[PBE] SnMnN2 (space group C2/m, No. 12), +2.4% biaxial strain in the (010) plane: net magnetic moment = 0.00 μB per atom
[PW91] VZrSe4 (space group P4/mmm, No. 123): largest spin moment on one atom = 1.814 μB
[PBEsol] ordered Cd0.125Zn0.875S0.75Te0.25 (space group P3m1, No. 156), +1.5% biaxial strain in the (11-20) plane, other dimensions held: energy relative to the unstrained cell = 4.163 meV/atom, mean in-plane stress, positive in tension = 2.155 GPa
[r2SCAN] Ca3SiO (space group Imma): volume = 20.7 Å³ per atom [expt.: Ca3SiO (Pnma): volume = 20.98 Å³/atom (diffraction)]
[PBE+U] Ga2Fe9Eu (space group I41/amd, No. 141): calculated gap between filled and empty bands at the mesh's k-points, which can be wider than the band gap (0 if under 0.1 eV) = 0.00 eV
[SCAN] trinickel boride (space group Pnma, No. 62), at 3 GPa: density of states within about 0.4 eV of the Fermi level = 0.830 states/eV per atom
[PBE] AuLi3B4C4 (space group P2/m, No. 10): density of states within about 0.4 eV of the Fermi level = 0.074 states/eV per atom
[PET-OMAD-S (machine-learned potential)] indium (space group P63/mmc, No. 194) (remark: without LO-TO splitting): highest zone-center phonon frequency = 112 cm⁻¹
[PBEsol] Bi4MnZrCa2 (space group P-4m2, No. 115): formation energy = -0.39 eV per atom
[PBE] AlGa6N7 (space group C2/m, No. 12): formation energy = -0.13 eV per atom
[r2SCAN] ordered Ba0.5Sr0.5HfO3 (space group P4/mmm, No. 123), -1% uniaxial strain along [010] (remark: doubtful): hole mass (harmonic mean over directions) = 1.305 m_e
[LDA] PdTa2S6, two-dimensional structure: work function = 5.72 eV
[PBE] ordered Ga0.5Al0.5As0.5Sb0.5 (space group R3m, No. 160): shear modulus (Hill average) = 33.83 GPa, Young's modulus (Hill average) = 84.09 GPa, elastic constant C11 = 105.8 GPa, elastic constant C12 = 32.06 GPa, elastic constant C13 = 25.61 GPa
[PBE] WSSe, two-dimensional structure, +1% biaxial strain in its plane (remark: doubtful): electron affinity = 4.28 eV
[GFN1-xTB (tight binding)] 2H-tungsten diselenide (space group P63/mmc, No. 194), +1% biaxial strain in the (0001) plane: volume = 19.2 Å³ per atom [expt.: unstrained WSe2 (P63/mmc): volume = 20.26 Å³/atom (diffraction)]
[PBE+SOC] rock-salt titanium mononitride (space group Fm-3m, No. 225): density of states within about 0.2 eV of the Fermi level = 0.421 states/eV per atom, mean Fermi velocity = 7.053 10⁵ m/s